Computed values

Crystal, Space group, System, expt., Functional, Remark, Average volume per atom [Å3/atom]
Cu2GeSe3, Cc, +1% uniaxial strain along [100], "unstrained Cu2GeSe3 (Cc): volume = 21.48 Å³/atom (293 K, diffraction)", DFT-r2SCAN, -, 22
YScIn2N4, R3m, +3% biaxial strain in the (0001) plane, -, MACE-MPA-0 (machine-learned potential), -, 14
MgMnIrPt, F-43m, -, -, DFT-PBEsol, not the ground state, 14
C16Co3CrNO14, P21/m, at 4 GPa, -, r2SCAN+rVV10, -, 12
MgBeHg2Te4, P3m1, -, -, DFT-HSE06, -, 32
AgCu2PSe4, I-42m, -, -, DFT-r2SCAN, -, 22
CdBH5, C2/c, -, -, SOGGA, -, 9
MgZrPdCd, F-43m, -, -, vdW-DF-cx, -, 19
Nb2W3Mo4, P-3m1, -, -, DFT-HSE06, -, 16
Hf3ZrFe4, P4/mmm, -, -, DFT-r2SCAN, -, 15
Nb3Ru2Mo2, R-3m, -, -, DFT-HSE06, -, 16
HfNbCoSi2, I-4m2, -, -, DFT (LDA), -, 15
ScNb2O6, P21, -, -, DFT-r2SCAN, -, 12
Cd3HgS3Se, Amm2, -, -, DFT-HSE06, -, 27
Ti2Si5C7, R3m, -2.25% biaxial strain in the (0001) plane, -, MACE-MPA-0 (machine-learned potential), -, 11
LiAgCuTaTe4, P222, -, -, DFT-r2SCAN, -, 32
Ba2Mg2Sb3, C2/m, +1% uniaxial strain along [001], -, DFT-PBEsol, -, 33
wurtzite LiBr, P63mc, -, LiBr (Fm-3m): volume = 20.81 Å³/atom (diffraction), DFT (LDA), -, 23
Al6Si5, R-3c, +1% uniaxial strain along [0001], -, PET-OMat-S (machine-learned potential), -, 19
TaNbO5, Pm, -, -, DFT-PBEsol, -, 14
Mg3Y3ZnSi2, P-62m, -, -, DFT (LDA), -, 20
SiO2, P21/c, -, SiO2 (P3121): volume = 12.56 Å³/atom (diffraction), rigid-ion Morse (force field), doubtful, 13
WC, P4/nmm, -, WC (P-6m2): volume = 10.32 Å³/atom (diffraction), rSCAN, -, 10
Mg2CdHgTe4, I-4, -3% biaxial strain in the (001) plane, -, DFT-PBEsol, -, 33